formula, space group, system, functional, 589 nm refractive index with excitonic contributions included, lab value
corundum-type gallium oxide, -, (10-10) plane strained biaxially by -1.2%, HSE06+BSE, 2.075, "Ga2O3 (R-3c): refractive index 2.01 (film, 269 nm, at 633 nm, spectroscopic ellipsometry)"
Li2SiS3, Cc, -, HSE06+BSE, 2.326, -
Al3GaN4, P63mc, -, G0W0+BSE, 2.138, -
diamond (carbon), -, shear strain of +1.12% between the [001] and [110] directions, G0W0+BSE, 2.459, "unstrained C (diamond, Fd-3m): refractive index 2.42 (at 514.5 nm)"